According to OFR2, brannerite-type Ti2UO6 (remark: doubtful) has a calculated energy gap of 0.00 eV.

According to HSE06+D3(BJ), Sn3TiSSe7 (space group P3m1) (at a pressure of 2 GPa) has a calculated energy gap of 0.44 eV.

At the rev-vdW-DF2 level, HfTe3 (space group Cmcm) shows a N(E) within ~0.2 eV of EF of 0.305 states/eV per atom.

According to PBEsol, ordered Mg0.25Cd0.75S (space group R3m) has an E_form of -0.82 eV atom⁻¹.

According to PET-OMAD-S (machine-learned potential), AgCa2 (space group I4/mmm) has a θD from the mean sound velocity of 212.6 K.

According to MACE-MPA-0 (machine-learned potential), La6Sn3O2 (space group I4/mmm) has a stiffness matrix element C44 of 20.95 GPa, a ν (Hill average) of 0.304, a longitudinal acoustic velocity (polycrystalline average) of 3.603 km s⁻¹, a polycrystalline shear wave velocity of 1.910 km s⁻¹ and a θD from the mean sound velocity of 206.2 K.

At the r²SCAN level, NbBaP2 (space group R-3m) shows a N(E) within ~0.2 eV of EF of 0.612 states/eV per atom, an average electron speed at the Fermi level of 3.738 10⁵ m/s, a G_VRH of 52.73 GPa, a Hill-averaged Young's modulus of 131.4 GPa, a stiffness matrix element C11 of 141.4 GPa and a stiffness matrix element C12 of 39.68 GPa.

According to DD-PBE0, C4Cl3CoO4Si (space group R3) has a calculated direct band gap of 7.452 eV.

At the LDA level, TaF4 (space group I4/mmm) shows a N(E) within ~0.2 eV of EF of 0.522 states/eV per atom, a G_VRH of 48.30 GPa, a Hill-averaged Young's modulus of 121.0 GPa, a stiffness matrix element C11 of 421.6 GPa, a stiffness matrix element C12 of 7.28 GPa and a stiffness matrix element C13 of 4.66 GPa.

According to MACE-MPA-0 (machine-learned potential), AlCrZr4N2 (space group P-6m2) has a stiffness matrix element C44 of 46.68 GPa, a ν (Hill average) of 0.245, a longitudinal acoustic velocity (polycrystalline average) of 5.343 km s⁻¹, a polycrystalline shear wave velocity of 3.107 km s⁻¹ and a θD from the mean sound velocity of 405.0 K.

At the HSE06 level, CuNaBrI (space group P3m1) (remark: doubtful) shows a hole effective mass mh* harmonically averaged over directions of 0.677 m0.

According to r²SCAN, Ga6N4PAs (space group P3m1) has a bulk modulus of 130 GPa.

According to HSE06, enargite-type Cu3PSe4 (under uniaxial strain of +2% in the [100] direction) (remark: doubtful: the result may owe much to the strain of another method's geometry) has a calculated energy gap of 1.11 eV. As measured, unstrained Cu3PSe4 (Pmn21) has a band gap of 1.4 eV (powder, 295 K, diffuse reflectance).

According to PBEsol, HgPb2Se2Te (space group Cm) has a bulk modulus of 33 GPa.

According to PBEsol, Sn2Te (space group C2/m) has a ρ of 6.769 g/cm3, an average nearest-neighbor distance of 2.927 Å, a lattice parameter along the a axis of 19.51 Å, a b-axis length of 4.264 Å, a unit-cell parameter c of 8.972 Å and a lattice angle β of the conventional cell of 106.3 degrees.

At the r²SCAN level, In2Ni4Ir2C (space group P4/mmm) shows a calculated energy gap of 0.00 eV.

At the r2SCAN+D3(BJ) level, C2H3AuClN (space group P21/m) (at 1 GPa) shows a calculated energy gap of 3.46 eV.

According to SCAN, AuYO2 (space group P6_3/mmc) (under uniaxial strain of +1.5% in the [11-20] direction) has a hole effective mass mh* harmonically averaged over directions of 0.725 m0, an E(ε) − E(0) of 1.501 meV atom⁻¹ and a σ (uniaxial, tension positive) of 2.051 GPa.

According to rVV10, MoCuO4 (space group C2/c) has a bulk modulus of 65 GPa. As measured, MoCuO4 (α, P-1) has a bulk modulus of 67 GPa (powder, second-order Birch-Murnaghan fit, B0' fixed at 4, high-pressure XRD).

According to PBEsol, Mg2Hf2Sc (space group I4/mmm) (on the lattice of Mg2Hf2Ti) has a N(E) within ~0.2 eV of EF of 0.957 states/eV per atom.

At the HSE06 level, AlAsO4 (space group C2221) (-3% biaxial strain in the (001) plane) shows a calculated direct band gap of 6.244 eV and a hole effective mass mh* harmonically averaged over directions of 2.642 m0.

According to LDA+SOC, Al5W (space group R32) (-1% (10-10) biaxial strain) has a mean atomic volume of 14.6 Å³/atom.

At the r²SCAN level, ordered Ti3Co2Si1.5Ge1.5 (space group Amm2) (lattice fixed to that of Hf6Co4Si3Ge3) shows a N(E) within ~0.4 eV of EF of 0.844 states/eV per atom.

At the HSEsol level, CoRb3H6 (space group Fm-3m) shows a calculated energy gap of 4.39 eV.